Simulation summary

spinel FeV₂O₄ by vdW-DF-cx -> elastic constant C33 236 GPa, elastic constant C44 50.5 GPa, elastic constant C66 50.5 GPa
huntite-type gadolinium iron borate by HSE06+D3 -> computed least direct gap 3.83 eV
matlockite-type lanthanum oxychloride, structure from r2SCAN relaxation by r2SCAN0 -> computed band gap 6.75 eV
rhombohedral Bi2Te3 (space group R-3m) by r2SCAN+D3 -> elastic constant C33 31.5 GPa, elastic constant C44 19.0 GPa, elastic constant C66 25.6 GPa [observed: C33 52 GPa (Brillouin scattering near the c axis), C44 27.38 GPa (single crystal, 300 K), C66 23.35 GPa (single crystal, 300 K, sound velocity)]